Simulation summary

With DFT (PBEsol), we obtain for Nb2V3Zn (Amm2) a mean atomic volume of 14.6 A^3/atom. Calculations on TaZnAl (P4/nmm) with PET-OMat-S (machine-learned potential) yield a mean atomic volume of 16.7 A^3/atom. Calculations on AlCaGa$_2$Zn (I$\bar{4}$m2) (biaxially strained by +3% in the (001) plane) with r2SCAN meta-GGA yield a mean atomic volume of 20.0 A^3/atom. With DFT (PBEsol), we obtain for WSe3 (Pm-3m) (+0.8% biaxial strain in the (001) plane) a mean atomic volume of 29.6 A^3/atom. Calculations on Ga$_2$N$_4$SnZn (I$\bar{4}$2m) with TASK yield a hole effective mass m$_h$* harmonically averaged over directions of 0.346 mₑ. With HSE06 hybrid DFT, we obtain for KRbSnZn (P2$_1$/m) (+3.6% (001) biaxial strain, out-of-plane dimension fixed) a total energy per atom referenced to zero strain of 7.995 meV/atom and a mean in-plane stress (negative in compression) of 0.852 GPa. Calculations on tetragonal LaVO4 (I41/amd) with DFT (PBEsol) yield a calculated band gap of 3.00 eV. When LaVO4 (monoclinic monazite, P21/c) is measured, the band gap is 3.5 eV (powder). Calculations on CuPt$_2$Y (I4/mmm) with DFT (PBEsol) yield an elastic modulus C$_{13}$ of 134.7 GPa, an elastic modulus C$_{33}$ of 231.1 GPa, an elastic modulus C$_{44}$ of 64.75 GPa, a direction-averaged Drude plasma frequency of 4.934 eV, an ab-plane unscreened plasma frequency of 4.964 eV and an intraband plasma energy for polarisation parallel to the c axis of 4.872 eV. With r2SCAN+D3(BJ)-ATM, we obtain for anatase (titanium dioxide) (+4.5% shear deformation between [001] and [100]) (remark: doubtful: the differences between the cells may be largely numerical noise or rounding) a static dielectric constant of 45.2. Measurements on unstrained TiO2 (anatase, I41/amd) find a static permittivity of 31 (298 K, at 1 MHz). With MACE-MPA-0 (machine-learned potential), we obtain for LaPt$_2$Y (Amm2) a mean atomic volume of 24.1 A^3/atom. With r2SCAN+rVV10, we obtain for Al$_3$InO$_{10}$Si$_2$ (Pnn2) (remark: doubtful) a hole effective mass m$_h$* harmonically averaged over directions of 3.314 mₑ. Calculations on ordered GaAs$_{0.5}$P$_{0.5}$ (P$\bar{4}$m2) (SL with (m, n) = (4, 4)) with DFT (PBEsol) yield a calculated band gap of 0.99 eV. As measured, GaAs0.5P0.5 (alloy, F-43m) has a band gap of 2.0 eV (300 K). With HLE16, we obtain for tetragonal yttrium oxyfluoride a mean high-frequency relative permittivity of 3.009, a n$_∞$ (orientational average) of 1.735 and a birefringence n$_∥$ − n$_⊥$ relative to the optic axis of -0.141. When it is measured, the refractive index is 1.728 (tetragonal, at 589 nm, middle principal value). Calculations on MgSc3Co2 (P4/mmm) with r2SCAN+rVV10 yield a magnetic moment of 0.18 μB/atom. With OFR2, we obtain for NiSi$_2$Y$_2$Zn (Pmm2) an electronic DOS in a window of about ±0.2 eV centered on the Fermi energy of 0.561 states/eV per atom. With PBEsol+D3(BJ), we obtain for SrZn2As2 (P-3m1) (remark: doubtful: it includes the strain energy of another functional's geometry) a heat of formation of -0.63 eV atom⁻¹.